Computed values

MACE-MPA-0 (machine-learned potential) run on ilmenite-type NaNbO3 (R-3) finished: cell volume per atom = 13.5 Å3/atom; vs lab value: volume = 12.83 Å³/atom (diffraction)
DFT (PBE) run on InGaAlP3 (Cm), at a pressure of 1 GPa finished: a-axis length = 13.19 angstrom, lattice parameter b = 3.973 angstrom, length of lattice vector c = 5.633 angstrom, mass density = 3.788 g/cc, mean nearest-neighbour (NN) spacing = 2.399 angstrom, shortest Ga–X distance (X in the first shell) = 2.373 angstrom
PBE+U run on Li4Mg8Gd (C2/m) finished: highest spin moment of any atom = 7.080 Bohr magnetons
DFT (PBEsol) run on calcium metavanadate (C2/m) finished: a-axis length = 10.32 angstrom, lattice parameter b = 3.631 angstrom, length of lattice vector c = 7.159 angstrom, mass density = 3.017 g/cc, mean nearest-neighbour (NN) spacing = 1.775 angstrom, β angle of the conventional unit cell = 102.6 degrees; vs lab value: a = 10.049, b = 3.671, c = 7.033 Å (powder XRD, on the paper's own axes)
DFT (PBE) run on potassium nonachlorodimolybdate(III) (P63/mmc), +1.2% (0001) biaxial strain finished: cell volume per atom = 28.6 Å3/atom; vs lab value: unstrained K3Mo2Cl9 (P63/m): volume = 25.91 Å³/atom (diffraction)
DFT (PBE) run on ZnAl6SiN8 (Pm) finished: formation enthalpy = -1.20 eV atom⁻¹
DFT (PBE) run on NbS2, sheet, +6% biaxial strain in its plane finished: electron work function = 6.37 eV
DFT (PBE) run on ordered Cd0.5Zn0.5S (Pmc21) (remark: without LO-TO splitting) finished: highest optical phonon frequency at Γ = 307 cm^-1